Calculations on Ca4N2Se (No. 227) with HSE06 yield a calculated band gap of 2.5 eV.
Calculations on the (11-22) surface of Zr3Ta2Si3C (P63/mcm) with r2SCAN yield a surface energy per unit area of 2.4 J m⁻².
Calculations on In3SbAsP (No. 8) with HSE06 yield a calculated band gap of 0.4 eV.
Calculations on SnBa2Te4 (No. 11) with r2SCAN+rVV10 yield an enthalpy of formation of -1.3 eV atom⁻¹.
With PBEsol, we obtain for NbS2 (No. 87) a density of 4.08 g/cm³, an energy relative to competing phases of 119 meV per atom and a N(E_F) of 0.64 per eV per atom. As measured, NbS2 (rhombohedral, R3m) has a density of 4.4 g/cm³ (298 K).
With r2SCAN, we obtain for the (10-10) face of AlNbCo2 (No. 194) a surface energy per unit area of 2.7 J m⁻².
With r2SCAN, we obtain for Ti2MnO5 (No. 55) a maximum on-site magnetic moment of 4.23 μB, a μ_0M_s of 0.00 T and an energy change from FM to the most stable non-FM ordering of -13 meV per magnetic atom.
Calculations on the (130) face of Sn8IrRu (No. 21) with r2SCAN yield a surface energy per unit area of 0.8 J m⁻².
Calculations on ZrSe2S (No. 11) with optB86b-vdW yield a density of 5.19 g/cm³ and an energy relative to competing phases of -14 meV per atom.
With r2SCAN+rVV10, we obtain for the (12-32) face of In3KCl4 (No. 160) (remark: perhaps lowered by a distortion) a surface energy per unit area of 0.2 J m⁻².
Calculations on Y2Ba2Si2O9 (No. 14) with r2SCAN yield a volume of 15 Å3/atom.
With HSE06, as a correction to r2SCAN+rVV10, we obtain for the (110) face of Ga3InAs4 (No. 215) an ionization energy (HSE06) of 5.24 eV and a HSE06 electron affinity of the most stable surface of 4.08 eV.
With r2SCAN, we obtain for the (100) face of GaMg4LiF12 (No. 109) a surface energy per unit area of 0.8 J m⁻².
Calculations on InTlS2-III (No. 194) with r2SCAN+rVV10 yield a volume of 24 Å3/atom. Measurements on it find a volume of 23.43 Å³/atom (diffraction).
Calculations on TiAlO3F (No. 84) with r2SCAN yield a volume of 10 Å3/atom.
Calculations on the (010) face of GdLi3I6 (No. 12) with r2SCAN yield a VBM depth below vacuum of 6.6 eV.
With RPBE, we obtain for the (20-25) face of Pd15S2 (No. 148) an E_ads(H) from RPBE of -0.41 eV.
With r2SCAN, we obtain for AgAuSe (C2/m) a bulk modulus B_0 of 44 GPa.
With r2SCAN, we obtain for the (10-13) surface of PtTl (P6/mmm) an electron work function of 4.2 eV.
With r2SCAN+rVV10, we obtain for Mg8Hg23RhSe32 (P-42m) an enthalpy of formation of -0.5 eV atom⁻¹.
With HSE06, we obtain for AlGa2N3 (No. 119) a calculated band gap of 3.7 eV. As measured, AlGa2N3 (alloy, P63mc) has a band gap of 4.09 eV (film, photoluminescence peak).
With r2SCAN, we obtain for the (0001) face of PtPd2Rh4 (No. 166) an electron work function of 5.3 eV.
With HSE06, we obtain for RhAgHgSn (F-43m) a calculated band gap of 0.0 eV.
Calculations on CoRh3 (P63/mmc) with r2SCAN yield a density of 11.54 g/cm³, an energy relative to competing phases of 16 meV per atom, an energy of cohesion of 5.26 eV atom⁻¹ and a N(E_F) of 0.78 per eV per atom.